1. Ga6N2P3As (P3m1), +3% biaxial strain in the (0001) plane: r²SCAN theoretical band gap 0.0 eV
2. Cd2HgZn3Se6 (P3m1): Stillinger-Weber (force field) elastic stiffness coefficient c44 21.62 GPa, Poisson's ratio νH in the Hill approximation 0.302, speed of sound (longitudinal, polycrystalline) 3.993 km s⁻¹, shear sound speed (polycrystalline) 2.125 km s⁻¹, ΘD (elastic) 241.3 K
3. AgAlO2 (P63/mmc): HSE06 theoretical band gap 2.9 eV; vs observed: AgAlO2 (β, cristobalite type): band gap 2.95 eV
4. L10 FePt (P4/mmm): optB88-vdW (remark: without LO-TO splitting) highest Γ-point phonon frequency 225 1/cm
5. CuBiS2 (Pnma): GGA-PBEsol atomic volume 21 A^3/atom; vs observed: volume 21.85 Å³/atom (diffraction)
6. MgBi2 (I4122): r²SCAN formation energy per atom -0.1 eV/atom
7. SnGeSi4 (Imm2), at 1 GPa: r²SCAN (remark: without LO-TO splitting) highest Γ-point phonon frequency 471 1/cm
8. Ge4RuP4 (P1), biaxial ε∥ = +1.5%, (001) plane: TPSS theoretical direct band gap 1.211 eV
9. GaAlNP (P3m1): SevenNet-l3i5 (machine-learned potential) elastic stiffness coefficient c44 41.88 GPa, Poisson's ratio νH in the Hill approximation 0.322, Vickers hardness HV from an empirical formula 6.174 GPa, speed of sound (longitudinal, polycrystalline) 6.402 km s⁻¹, shear sound speed (polycrystalline) 3.280 km s⁻¹, ΘD (elastic) 438.9 K
10. TiW3S5Te3 (P3m1): HSE06+D3(BJ) mean density of states in a window of roughly ±0.4 eV centred on EF 0.175 states/eV per atom, G_VRH 39.32 GPa, Hill-averaged Young's modulus 98.41 GPa, elastic stiffness coefficient c11 164.8 GPa, elastic stiffness coefficient c12 70.69 GPa, elastic stiffness coefficient c13 17.50 GPa
11. BaSrCa2Sb2O (I4mm): GGA-PBEsol lowest zone-center optical phonon frequency (negative if imaginary) 64.17 1/cm
12. SnFe3Ge2 (P6/mmm), uniaxially strained by -1% along [11-20]: BEEF-vdW mean density of states in a window of roughly ±0.2 eV centred on EF 0.890 states/eV per atom, spin polarization near the Fermi level -20.08 %, largest single-site spin moment (m_max) 1.774 Bohr magnetons, strain energy 0.902 meV/atom, axial stress under uniaxial loading (tensile positive) -1.752 GPa
13. MgSnO2 (I4mm), biaxial ε∥ = +1%, (100) plane: LDA strain energy 0.447 meV/atom, average in-plane stress (tensile positive) 0.530 GPa
14. GaNbO4 (I-4), +2% uniaxial strain along [110], other dimensions held: G0W0+BSE binding energy of the lowest zero-momentum exciton 2.566 eV, spectral position of the lowest-energy bright exciton 5.200 eV, refractive index at 589 nm including excitonic effects 1.637
15. La4P3Se (I4/mmm), same cell size and shape as Y4P3Se: optB86b-vdW mean density of states in a window of roughly ±0.2 eV centred on EF 0.246 states/eV per atom
16. CsHgInBr6 (P312): r²SCAN atomic volume 40 A^3/atom
17. Cu2HgSnSTe3 (Cm): GGA-PBEsol atomic volume 27 A^3/atom
18. Be4IrGa (F-43m): HSE06 theoretical band gap 0.7 eV
19. Ti3VC2 (R-3m): GGA-PBEsol theoretical density 4.942 g cm⁻³, avg. NN distance rNN 2.038 angstrom, length of lattice vector a 6.025 angstrom, c 14.02 angstrom, average nearest-neighbor distance at the 3-coordinate V site 1.997 angstrom
20. In2Al2PSb3 (R3m): GAM atomic volume 32 A^3/atom
21. B3As2Sb (I-4m2), biaxial ε∥ = -2%, (001) plane: DD-RSH-CAM theoretical band gap 1.2 eV
22. Mg2Cd2ZnS5 (I-4m2): GGA-PBEsol atomic volume 23 A^3/atom
23. Hf2GaSb3 (P-4m2), under an applied pressure of 4.5 GPa: GGA-PBEsol lowest zone-center optical phonon frequency (negative if imaginary) 83.77 1/cm
24. Si2CN4 (Aea2), -0.5% biaxial strain in the (001) plane: GFN1-xTB (tight binding) atomic volume 14 A^3/atom